Simulation summary

NiPtCd<sub>2</sub>Al<sub>8</sub> in P2/m, monoclinic was studied in GGA-PBE, where its density of electronic states g(E) within roughly 0.4 eV on either side of the Fermi level equals 0.307 states/eV per atom.
Within WC, FeCoPtNi in Pmmm, orthorhombic is found to have a density of electronic states g(E) within roughly 0.2 eV on either side of the Fermi level of 0.718 states/eV per atom, a Fermi-surface average of v<sub>F</sub> of 3.701 10⁵ m/s, a spin polarization near E<sub>F</sub> of -36.10 % and a largest atomic spin magnetic moment of 2.858 μB.
γ-magnesium hydride in Pbcn, orthorhombic was studied in TPSS, where its computed band-gap energy equals 4.14 eV.
rutile germanium dioxide (relaxed from the Pnnm structure) was studied in LDA, where its volume equals 9.2 Å³/atom. In the lab, it shows a volume of 9.22 Å³/atom (diffraction).
Within PBE0@PBE, lead bromide in Cmce, orthorhombic is found to have a computed minimum direct band gap of 4.107 eV. When PbBr2 (Pnma) is measured, the band gap is 4.1 eV (8 K, two-photon excitation spectroscopy).
Within GGA-PBE, zinc indium selenide in I-4, tetragonal (under biaxial strain of -2% in the (001) plane) is found to have a volume of 27.8 Å³/atom. Experiment gives unstrained ZnIn2Se4 (I-4) a volume of 26.60 Å³/atom (diffraction).
Within PW91, TiRu in R-3m, rhombohedral is found to have a volume of 15.2 Å³/atom. Experiment gives TiRu (Pm-3m) a volume of 14.47 Å³/atom (diffraction).
Pt<sub>2</sub>NiCu<sub>3</sub> in P-3m1, trigonal was studied in GGA-PBEsol (remark: doubtful: it includes the strain energy of another functional's geometry), where its formation energy per atom equals -0.02 eV per atom.
Si<sub>7</sub>C<sub>9</sub> in Pmm2, orthorhombic was studied in r²SCAN+rVV10, where its a equals 6.129 angstrom, its b lattice parameter equals 6.489 angstrom, its c-axis length equals 5.337 angstrom, its calculated density equals 2.384 g/cm^3, its average nearest-neighbor distance equals 1.686 angstrom and its smallest first-neighbour distance of carbon equals 1.508 angstrom.
Fe<sub>3</sub>Co<sub>4</sub>Pt in Cmmm, orthorhombic was studied in PW91, where its density of electronic states g(E) within roughly 0.2 eV on either side of the Fermi level equals 0.629 states/eV per atom, its spin polarization near E<sub>F</sub> equals -45.30 % and its largest atomic spin magnetic moment equals 2.773 μB.
Within PET-OMat-S (machine-learned potential), Mn3NiSb3As5 in Pm (remark: not the ground state) is found to have a volume of 17.8 Å³/atom.
2H-WSSe in P6<sub>3</sub>mc, hexagonal (under biaxial strain of -1% in the (0001) plane) was studied in LDA, where its directionally averaged hole effective mass (harmonic mean) equals 0.625 m₀.
zinc tin arsenide in R3m, rhombohedral was studied in GGA-PBEsol, where its v<sub>t</sub> (polycrystal) equals 2.248 km/s and its elastic-constant Debye temperature T<sub>D</sub> equals 255.4 K. As measured, ZnSnAs2 (I-42d) has a transverse speed of sound of 2.49 km/s. As measured, ZnSnAs2 (chalcopyrite, I-42d) has a Debye temperature of 271 K (calorimetric, 0 K value, low-temperature specific heat).
InBSb2 in P3m1 (at 6 GPa) was studied in r²SCAN+SOC, where its volume equals 22.4 Å³/atom.
Within optB88-vdW, B<sub>2</sub>NP in Cmm2, orthorhombic is found to have a directionally averaged hole effective mass (harmonic mean) of 0.510 m₀.
Within GFN1-xTB (tight binding), Al<sub>4</sub>P<sub>3</sub>N in Amm2, orthorhombic is found to have a shear modulus (VRH average) of 33.80 GPa, a Young's modulus (Voigt–Reuss–Hill average) of 87.68 GPa, a polycrystalline Poisson's ratio ν (Hill average) of 0.297, an empirically estimated Vickers hardness of 5.104 GPa, a speed of sound (longitudinal, polycrystalline) of 7.127 km/s and a v<sub>t</sub> (polycrystal) of 3.830 km/s.
A sheet of MoZrTaSe₆ (molybdenum zirconium tantalum selenide) was studied in GGA-PBE, where its magnetization M equals 0.10 Bohr magnetons per atom.
Within rev-vdW-DF2, TiTaAl<sub>6</sub> in Cmmm, orthorhombic (under biaxial strain of -3% in the (010) plane) is found to have a density of electronic states g(E) within roughly 0.2 eV on either side of the Fermi level of 0.254 states/eV per atom.
4H-tin disulfide in P6<sub>3</sub>mc, hexagonal was studied in GLLB-SC, where its directionally averaged hole effective mass (harmonic mean) equals 1.608 m₀.
InAlPSb in P3m1, trigonal (under biaxial strain of -2.4% in the (10-10) plane) was studied in SevenNet-l3i5 (machine-learned potential), where its elastic strain energy equals 8.416 meV per atom and its average in-plane stress (tensile positive) equals -2.020 GPa.
LiBiO3 in R-3c (on the lattice of LiNbO3) was studied in mBJ, where its computed minimum direct band gap equals 2.390 eV. In the lab, unstrained LiBiO3 (Pccn) shows a band gap of 1.63 eV.
Bi<sub>2</sub>SbS<sub>3</sub> in P-3m1, trigonal (under an applied pressure of 2 GPa) was studied in LDA, where its relative volume variation equals -2.920 %.
Within GGA-PBEsol, In<sub>6</sub>As<sub>5</sub>N in P31m, trigonal (under biaxial strain of +1.2% in the (0001) plane) is found to have an elastic strain energy of 2.728 meV per atom and an average in-plane stress (tensile positive) of 1.475 GPa.
Within r²SCAN, Li<sub>2</sub>SrSnS<sub>4</sub> in I-42m, tetragonal (+2.4% [100] uniaxial strain) is found to have a directionally averaged hole effective mass (harmonic mean) of 0.848 m₀, an elastic strain energy of 2.598 meV per atom and a uniaxial stress (tension positive) of 1.542 GPa.
Within GGA-PBE, Sn<sub>2</sub>ZrTiO<sub>6</sub> in P4mm, tetragonal (remark: without LO-TO splitting) is found to have a highest Γ-point phonon frequency of 784 cm^-1.
Within HSE, MoV<sub>3</sub>O<sub>8</sub> in C2/m, monoclinic (under biaxial strain of -0.75% in the (001) plane) is found to have a magnetization M of 0.42 Bohr magnetons per atom.
Within optB88-vdW+U, rutile VO2 in P42/mnm is found to have a magnetization M of 0.33 Bohr magnetons per atom.
Within MACE-MPA-0 (machine-learned potential), PtFeCo in I4mm, tetragonal (remark: doubtful: it relaxed to a cell whose proportions differ from the given one's by over 8%) is found to have a shear modulus (VRH average) of 82.95 GPa, a Young's modulus (Voigt–Reuss–Hill average) of 218.2 GPa, a single-crystal elastic constant C11 of 346.3 GPa, a single-crystal elastic constant C12 of 77.46 GPa, a single-crystal elastic constant C13 of 168.2 GPa and a single-crystal elastic constant C33 of 249.2 GPa.
Cu<sub>2</sub>InAlO<sub>4</sub> in P-3m1, trigonal was studied in r²SCAN, where its electron effective mass equals 0.55 m₀.
Within GW (G₀W₀@PBE), antifluorite sodium oxide (+2.4% [111] uniaxial strain, lateral dimensions fixed) is found to have a computed minimum direct band gap of 3.325 eV.
platinum disulfide in P-3m1, trigonal (under biaxial strain of -1.6% in the (0001) plane) was studied in r²SCAN+D3(BJ)-ATM (remark: doubtful: it relaxed to a cell whose proportions differ from the given one's by over 8%), where its lowest zone-centre optic mode frequency (negative when imaginary) equals 307.2 cm^-1.
Within LDA, Mg<sub>4</sub>Zn<sub>3</sub>O<sub>7</sub> in Cm, monoclinic (+3% [001] uniaxial strain) (remark: doubtful) is found to have a directionally averaged hole effective mass (harmonic mean) of 1.095 m₀.